Computed values

| compound | symmetry | system | measured | functional | remark | result |
|---|---|---|---|---|---|---|
| η-Ni3Ti | #194 | - | a = 5.093, c = 8.276 Å (η, D0_24) | vdW-DF-cx | - | lattice parameter along the a axis 5.042 Å; unit-cell parameter c 8.232 Å |
| palmierite-type V2Ba3O8 | - | using the r²SCAN-relaxed structure | optical gap 3.57 eV (powder, diffuse reflectance edge) | HSE06 hybrid DFT | - | theoretical electronic band gap 5.38 eV |
| Heusler AlHfPd2 | - | - | Debye temperature 182 K (polycrystal, calorimetric, T³ term of the low-temperature heat capacity) | DFT-LDA | - | longitudinal sound speed 4.32 km s⁻¹; transverse elastic wave velocity 1.28 km s⁻¹; TD 173 K |
| tetragonal VHoO4 | #141 | - | - | LAK | - | formation energy -3.33 eV/atom |
| cubic ZrO2 | - | - | ZrO2 (monoclinic, P21/c): highest zone-centre phonon 753 cm⁻¹ (powder, Raman spectroscopy) | HSE06+D3 | without LO-TO splitting | maximum zone-center phonon frequency (no LO-TO splitting) 597 1/cm |
| calcite-type VBO3 | - | - | volume 8.64 Å³/atom (diffraction) | r²SCANh | - | atomic volume 8.9 Å3/atom |
| BaIrO3 | Pm-3m | - | volume 13.79 Å³/atom (diffraction) | DFT (PBE) | - | atomic volume 13.4 Å3/atom |
| tetragonal Ni2TmB2C | #139 | - | Ni2TmB2C (phase not stated): Debye temperature 320 K (1.5 to 400 K, calorimetric, specific heat) | vdW-DF-cx | - | longitudinal sound speed 6.01 km s⁻¹; transverse elastic wave velocity 3.03 km s⁻¹; TD 456 K |
| Nb2CAs MAX phase | - | - | a = 3.31, c = 11.9 Å (MAX phase) | revPBE+D3 | - | lattice parameter along the a axis 3.272 Å; unit-cell parameter c 11.866 Å |
| NdPO4 | P21/c | - | b = 6.95 Å (diffraction, on the paper's own axes) | BEEF-vdW | - | lattice parameter along the a axis 6.473 Å; unit cell dimension b 7.058 Å; unit-cell parameter c 8.229 Å; β 125.90 deg |
| hexagonal perovskite Ta4Ba5O15 | - | using the r²SCAN-relaxed structure | - | an optimally tuned hybrid with spin-orbit coupling | - | theoretical Eg^dir 5.12 eV |
| ε-SnCu3 | #63 | - | a = 5.52, b = 47.79, c = 4.333 Å (293 K, diffraction, on the paper's own axes) | rVV10 | - | lattice parameter along the a axis 5.602 Å; unit cell dimension b 49.316 Å; unit-cell parameter c 4.325 Å |
| orthorhombic MnBaF4 | #36 | - | a = 4.22, b = 15.1, c = 6 Å (255 K, diffraction, on the paper's own axes) | r²SCAN0 | - | lattice parameter along the a axis 4.221 Å; unit cell dimension b 15.045 Å; unit-cell parameter c 5.947 Å |
| zinc-blende GaSb | - | - | zone-centre TO phonon 231 cm⁻¹ (zincblende, 4 K) | RPBE | - | zone-centre transverse optical phonon frequency 203 1/cm |
| zinc-blende ZnSe | #216 | - | static permittivity 9.2 (zincblende) | HSE06+D3 | - | low-frequency dielectric constant 8.7 |
| orthorhombic CuCa2O3 | #71 | - | - | HSE06, Reuss's bound, as under hydrostatic pressure | - | compression modulus 117 GPa |
| chalcopyrite ZnGeP2 | - | using the r²SCAN-relaxed structure | smallest direct gap 2.37 eV (chalcopyrite, 300 K, A transition, pseudodirect material) | DD-RSH-CAM with spin-orbit coupling | - | theoretical Eg^dir 2.02 eV |
| Tl | P63/mmc | - | C33 52.8 GPa (hexagonal, single crystal, 298 K, adiabatic), C44 7.3 GPa (hexagonal, single crystal, 298 K), C66 2.7 GPa (hcp, 300 K) | vdW-DF2 | - | elastic modulus C33 32.2 GPa; elastic modulus C44 4.7 GPa; elastic modulus C66 2.5 GPa |
| sperrylite (PtAs2) | - | - | bulk modulus 224 GPa (cubic pyrite, powder, synchrotron X-ray diffraction in diamond anvil cell) | r²SCAN+rVV10 | - | compression modulus 159 GPa |
| orthorhombic RbH3Se2O6 | #19 | - | a = 5.919, b = 6.252, c = 17.951 Å (diffraction, on the paper's own axes) | r²SCAN+rVV10 | - | lattice parameter along the a axis 5.874 Å; unit cell dimension b 6.111 Å; unit-cell parameter c 17.658 Å |
| monoclinic HfO2 | P21/c | on the r2SCAN structure | smallest direct gap 5.61 eV (monoclinic, powder, 300 K, diffuse reflectance) | TASK | - | theoretical Eg^dir 5.49 eV |
| orthorhombic CuSe3Br | #53 | - | - | PBE0 | - | formation energy -0.23 eV/atom |
| rhombohedral RbBO2 | #167 | - | formation enthalpy -974.9 kJ/mol (298 K) | optB86b-vdW | - | formation energy -2.40 eV/atom |
| rock-salt MgO | - | - | shear modulus 129.4 GPa (periclase, 298 K, Voigt-Reuss-Hill average), Young's modulus 303.4 GPa (ceramic), Poisson's ratio 0.18 (298 K), C11 289.2 GPa (rock-salt, single crystal, 293 K), C12 94 GPa (rocksalt, extrapolated to athermal (static) limit) | vdW-DF3-opt2 | - | polycrystalline shear modulus G 127 GPa; Young's modulus (isotropic average) 300 GPa; isotropic Poisson's ratio 0.182; elastic modulus C11 292 GPa; elastic modulus C12 89.2 GPa; elastic modulus C13 89.2 GPa |